First-principles data

According to SCAN, AsBaLi2P (No. 107) has a formation energy of -0.98 eV/atom.

At the DFT-PBEsol level, MgTe3Zn2 (No. 44) shows a bulk modulus of 45 GPa.

At the DFT-PBEsol level, Ca2MgCo2 (Immm) shows a density of states within about 0.2 eV of the Fermi level of 0.750 states/eV per atom, a spin polarisation near the Fermi level of -32.32 %, a shear modulus (Hill average) of 22.20 GPa, a Young's modulus (Hill average) of 58.81 GPa, a largest spin moment on one atom of 0.939 μB and a Poisson's ratio (Hill average) of 0.324.

At the TASK level, Al3Ga2In2P7 (No. 160) shows a mean electron effective mass of 0.40 m_e.

Experimentally, unstrained NiMoO4 (P2/c) has a band gap of 1.7 eV (polycrystal, 295 K, optical reflectance edge). At the GW (G0W0 from r2SCAN) level, wolframite-type nickel(II) molybdate (No. 13) (-1% biaxial strain in the (001) plane) shows a calculated band gap of 2.53 eV.

According to DFT-PBEsol, O6SnY2Zn (No. 12) (at 2.5 GPa) has a volume of 12.1 Å³/atom.

At the PET-MAD-S 1.6 (machine-learned potential) level, GaPdY (No. 189) shows a volume of 19.6 Å³/atom.

At the DFT-HSE06 level, AlMnNiRh (No. 47) (remark: doubtful: it relaxed to a cell whose proportions differ from the given one's by over 8%) shows a density of states within about 0.2 eV of the Fermi level of 0.220 states/eV per atom, a spin polarisation near the Fermi level of 51.30 % and a largest spin moment on one atom of 4.126 μB.

According to DFT-PBEsol, SrAg2Pt (Cmcm) has an elastic Debye temperature of 195.2 K.

According to DFT-HSE06, Mg7S2Se2Te3 (No. 160) (-0.75% biaxial strain in the (11-20) plane) has a volume of 27.9 Å³/atom.

According to rev-vdW-DF2, ordered Zn0.5Hg0.5S (No. 11) has a mean electron effective mass of 0.16 m_e.

At the DFT-PBEsol level, MgHg5S2Te4 (P3m1) (remark: without LO-TO splitting) shows a highest zone-center phonon frequency of 270 cm-1.